r²SCAN predicts that RhIr7BeHgAl6 [P4/nmm] has a cell volume per atom of 13.6 A^3/atom.
r²SCAN gives Zr2Mn2FeAl [Cmcm, no. 63] a cell volume per atom of 16.5 A^3/atom.
r2SCAN+U predicts that BaFe(SO4)2 [P-1, no. 2] has a cell volume per atom of 13.7 A^3/atom.
r²SCAN predicts that Zr12Co15Al32 [R3m] has a largest local moment of 1.74 μB, a μ_0M of 0.18 T and an absolute value of the spin polarization at E_F of 34 %.
r²SCAN predicts that TlCrGeSeS3(001) surface [R-3, no. 148] has an ionization potential of 5.12 eV.
r2SCAN+rVV10 predicts that ordered LiCaSb0.75As0.25 [P-62m, no. 189] has a formation energy of -1.11 eV per atom.
r2SCAN+rVV10 predicts that Sb4As2Se3 [C2/m, no. 12] has a cell volume per atom of 27.7 A^3/atom.
rev-vdW-DF2 gives PtAl2Se4 [P-3m1, no. 164] a formation energy of -0.55 eV per atom.
r2SCAN+D4 predicts that GaSbSe [Pbam, no. 55] has a B_0 of 21 GPa.
r2SCAN+rVV10 predicts that In4SnSe2S6 [Pmma, no. 51] has a formation energy of -0.69 eV per atom.
r²SCAN gives FeCo2Ge2As4(30-2) surface [P21/c, no. 14] (no spin) an E_surf of 1.14 J m⁻².
r²SCAN gives K2Os2O9 [C2/c] a net magnetization of 0.00 Bohr magnetons per atom.
r²SCAN predicts that BaPtAl [P-6m2, no. 187] has a formation energy of -0.80 eV per atom.
r²SCAN gives zinc metavanadate (ZnV2O6) [C2/m, no. 12] a B_0 of 31 GPa. In experiments on ZnV2O6 (monoclinic ambient phase, C2/m), the bulk modulus is 129 GPa (300 K, high-pressure synchrotron powder XRD).
HSEsol gives bismuth(III) oxide (Bi2O3) [P-421c, no. 114] a calculated minimum direct energy gap of 2.64 eV, a density ρ of 9.30 g/cm³ and a formation energy with respect to competing phases of 7 meV/atom. Experimentally, Bi2O3 (P-421c) has a band gap of 2.58 eV (β, tetragonal) and a density of 9.14 g/cm³ (β, tetragonal).
r2SCAN+rVV10 predicts that V2Mo2O11 [P21/m, no. 11] has a shear modulus G of 46 GPa and a tensile modulus of 111 GPa.
r2SCAN+rVV10 predicts that the (111) surface of fcc Ca [Fm-3m] has an E_surf of 0.57 J m⁻².
r2SCAN+rVV10 gives MgZn4Te5 [I-4] a shear modulus G of 22 GPa and a tensile modulus of 57 GPa.
r²SCAN gives Rh2GaBi [P4/nmm, no. 129] a shear modulus G of 18 GPa and a tensile modulus of 48 GPa.
HSE06 predicts that Rb3Zr2I7 [P2/m, no. 10] has a calculated energy gap of 0.86 eV.
r²SCAN gives YTiNbO6 [P21/c, no. 14] a formation energy of -3.41 eV per atom.
r2SCAN+rVV10 predicts that BaScSbS(001) surface [P4/nmm, no. 129] has an electron work function of 1.43 eV.
r2SCAN+rVV10 gives NaCa4GaAs2Te3 [P21/c, no. 14] a net magnetization of 0.00 Bohr magnetons per atom.
r²SCAN gives Zn8PtTe7 [F-43m, no. 216] a net magnetization of 0.00 Bohr magnetons per atom.
r²SCAN gives Ca4H5(NH)(NH2) [Cm, no. 8] a formation energy of -0.68 eV per atom.
PBEsol predicts that Dy5Sc3Ir2In2 [F-43m, no. 216] has an average formation energy E_f for a vacancy set of 1.95 eV.
r2SCAN+rVV10 predicts that Ra2InSb2F [P-4m2, no. 115] has a density ρ of 7.00 g/cm³, a formation energy with respect to competing phases of 112 meV/atom and a cohesive energy of the solid of 3.68 eV per atom.
r²SCAN predicts that LiSc3Sb2Te2(0001) surface [R-3m, no. 166] (slab: large) has an adsorption energy E_ads of O at the r2SCAN level of 0.63 eV.
r2SCAN, against HSE06's band edges gives interstitial H in chalcopyrite AgInSe2 [I-42d] a H⁺ interstitial formation energy at the valence band edge of 0.74 eV.
r²SCAN gives the (20-1) surface of In3AsTe3 [Cm] an E_surf of 0.37 J m⁻².
HSE06 predicts that KScO2 [P63/mmc, no. 194] has a calculated minimum direct energy gap of 6.04 eV, a density ρ of 3.53 g/cm³ and a formation energy with respect to competing phases of -86 meV/atom. In experiments on KScO2 (α-NaFeO2 type, R-3m), the density is 3.46 g/cm³ (powder).
r²SCAN predicts that a neutral Cu vacancy in Cu2MoTe4 [I-43m] has a vacancy-induced Δμ_tot of 0.00 μB.